Simulation summary

At the LDA level, 6H-zinc sulphide (10-10) (space group P63mc, #186) (7.8 Å slab) shows a conduction band minimum below the vacuum level of 4.58 eV. Experimentally, ZnS (zincblende, F-43m) has an electron affinity of 3.9 eV. According to vdW-DF-cx, delafossite silver indium oxide (11-20) (space group R-3m, #166) (6.6 Å slab) (remark: doubtful: it includes the strain energy of another functional's geometry) has a surface energy γ of 1.14 J m⁻². At the PET-OMat-S (machine-learned potential) level, a neutral Si antisite on the Sn site (site 2 of 4) in ordered Sn0.25Ge0.125Si0.625 (space group Cm, #8) (vs. pure elements, 48 atoms/cell) shows an E_form of -0.42 eV. At the LDA level, manganese phosphorus triselenide (space group C2/m, #12) shows a density of states within about 0.2 eV of the Fermi energy of 0.364 states/eV per atom, a spin polarization P close to the Fermi level of 44.29 % and a largest single-site spin moment (m_max) of 4.425 μB. In experiments on MnPSe3 (R-3), the ordered moment is 4.74 μB (for Mn, 4.2 K, neutron powder diffraction). According to PBEsol, a (0001) film of Li5In4 (about 9 Å thick ({111} on the underlying cubic axes)) (remark: doubtful) has a vacuum work function of 2.88 eV. According to PBEsol, CoNiAl2 (010) (space group Pmc21, #26) (4.9 Å slab) has a density of states within about 0.2 eV of the Fermi energy of 0.474 states/eV per atom. According to PBE, Hf2SiGeO8 (space group Immm, #71) has a mean high-frequency relative permittivity of 4.523 and a n_∞ (orientational average) of 2.127. At the PBEsol level, CoNi2Al3 (010) (space group P21/m, #11) (4.0 Å slab) shows a surface energy γ of 2.05 J m⁻². At the r2SCAN level, RbCuTe (space group P4/nmm) (remark: doubtful: it includes the strain energy of another functional's geometry) shows a ΔE_f of -0.60 eV per atom. According to PBE, Cu2GaAlO4 (space group P2/m, #10) has a cell parameter a of 5.120 Å, a b-axis length of 2.947 Å and a length of lattice vector c of 5.986 Å. At the PBE level, Li2BiAsO6 (space group R3, #146) shows an ε(0) of 13.9. At the r2SCAN level, a neutral C vacancy in Si2CGe (space group R3m) (28-atom cell) shows a density of states within about 0.4 eV of the Fermi energy of 0.161 states/eV per atom. According to PBE, Ta2NbC3 (10-10) (space group P-3m1, #164) (8.2 Å slab) has a surface energy γ of 3.20 J m⁻². At the r2SCAN level, Cl incorporated on the O sublattice (site 3 of 6) in Pb3ZrTi2O9 (space group Pmm2, #25) (on 1 of 18 sublattice sites) (remark: doubtful) shows a net spin magnetisation per cell of 1 μB and a largest single-site spin moment (m_max) of 0.255 μB. According to LDA, FePtNi2 (space group Pmmm) has a density of states within about 0.2 eV of the Fermi energy of 1.109 states/eV per atom, an average Fermi velocity of 2.605 10⁵ m/s, a spin polarization P close to the Fermi level of -51.93 % and a largest single-site spin moment (m_max) of 2.822 μB. According to PBEsol, a neutral Te antisite on the Zn site in ZnSnCTe (space group R3m, #160) (vs. pure elements, 28 atoms/cell) has an E_form of 2.73 eV.